{"formula": "CsRbBrI", "sg": "P4/mmm", "case": "-3% uniaxial strain along [100]", "xc": "DFT-PBEsol", "cell parameter along the c axis [Å]": 7.206, "density [g/cc]": 3.668, "average nearest-neighbor distance [Å]": 3.603, "shortest Cs nearest-neighbour distance [Å]": 3.603, "longest Cs bond length in the first coordination shell [Å]": 3.657, "mean lateral strain ε_lat [%]": 1.094}
{"formula": "rhombohedral ordered InAs0.875Sb0.125", "sg": "R3", "case": "-1.5% uniaxial strain along [11-20]", "xc": "DFT-PBEsol", "cell parameter along the c axis [Å]": 12.99, "density [g/cc]": 6.221, "average nearest-neighbor distance [Å]": 2.641, "shortest In nearest-neighbour distance [Å]": 2.626, "longest In bond length in the first coordination shell [Å]": 2.837, "mean lateral strain ε_lat [%]": 0.428}
{"formula": "monoclinic Au2Co2TeO6", "sg": "C2/m", "xc": "DFT (r2SCAN)", "remark": "doubtful", "cell parameter along the c axis [Å]": 6.336, "conventional unit-cell parameter β [°]": 103.9, "avg. NN distance at the Au site (2 neighbors) [Å]": 2.050}
{"formula": "rhombohedral CdGa4As4Se", "sg": "R3m", "case": "+2% uniaxial strain along [11-20]", "xc": "hybrid DFT (HSE06)", "cell parameter along the c axis [Å]": 50.32, "density [g/cc]": 5.293, "average nearest-neighbor distance [Å]": 2.474, "shortest Ga nearest-neighbour distance [Å]": 2.431, "longest Ga bond length in the first coordination shell [Å]": 2.488, "mean lateral strain ε_lat [%]": -0.450}
{"formula": "tetragonal NBT (NaBiTi2O6)", "sg": "P4mm", "xc": "hybrid DFT (HSE06)", "remark": "doubtful: two programs disagree under PBEsol", "cell parameter along the c axis [Å]": 4.550}
{"formula": "NaHfPO5", "sg": "C2/c", "xc": "hybrid DFT (HSE06)", "remark": "doubtful: two programs disagree under PBEsol", "cell parameter along the c axis [Å]": 7.443, "avg. NN distance at the Hf site (6 neighbors) [Å]": 2.069}
{"formula": "Ta8Ru", "sg": "I4/mmm", "case": "+1.5% biaxial strain in the (100) plane", "xc": "DFT (r2SCAN)", "cell parameter along the c axis [Å]": 3.297, "density [g/cc]": 16.12, "average nearest-neighbor distance [Å]": 2.823, "shortest Ta nearest-neighbour distance [Å]": 2.805, "longest Ta bond length in the first coordination shell [Å]": 3.372, "strain along the (100) plane normal [%]": -1.651}
{"formula": "tetragonal Ce2PdIn8", "sg": "P4/mmm", "case": "+1.5% uniaxial strain along [100]", "xc": "DFT-PBEsol", "cell parameter along the c axis [Å]": 11.97, "density [g/cc]": 8.262, "average nearest-neighbor distance [Å]": 3.017, "shortest In nearest-neighbour distance [Å]": 2.762, "longest In bond length in the first coordination shell [Å]": 3.310, "mean lateral strain ε_lat [%]": -0.357, "measured": "unstrained Ce2PdIn8 (P4/mmm): a = 4.695, c = 12.21 Å (powder X-ray diffraction)"}
{"formula": "trigonal platinum ditelluride (PtTe2)", "sg": "P-3m1", "case": "+2% biaxial strain in the (0001) plane", "xc": "DFT (r2SCAN)", "remark": "doubtful", "cell parameter along the c axis [Å]": 5.302, "measured": "unstrained PtTe2 (Cd(OH)2 type, P-3m1): a = 4.026, c = 5.221 Å (293 K, X-ray powder diffraction)"}
{"formula": "tetragonal DyCuNiGe2", "sg": "I-4m2", "case": "-4.5% uniaxial strain along [100]", "xc": "DFT-PBEsol", "cell parameter along the c axis [Å]": 10.21, "density [g/cc]": 9.072, "average nearest-neighbor distance [Å]": 2.490, "shortest Dy nearest-neighbour distance [Å]": 3.037, "longest Dy bond length in the first coordination shell [Å]": 3.303, "mean lateral strain ε_lat [%]": 1.394}
{"formula": "tetragonal ZrTa2C3", "sg": "I4/mmm", "case": "+1.2% uniaxial strain along [100]", "xc": "DFT (r2SCAN)", "cell parameter along the c axis [Å]": 13.58, "density [g/cc]": 11.49, "average nearest-neighbor distance [Å]": 2.236, "shortest Ta nearest-neighbour distance [Å]": 2.218, "longest Ta bond length in the first coordination shell [Å]": 2.282, "mean lateral strain ε_lat [%]": -0.277}
{"formula": "tetragonal CoPt2Ni9", "sg": "P4/mmm", "case": "-0.8% uniaxial strain along [100]", "xc": "DFT (r2SCAN)", "cell parameter along the c axis [Å]": 10.66, "density [g/cc]": 11.80, "average nearest-neighbor distance [Å]": 2.488, "shortest Pt nearest-neighbour distance [Å]": 2.540, "longest Pt bond length in the first coordination shell [Å]": 2.582, "mean lateral strain ε_lat [%]": 0.302}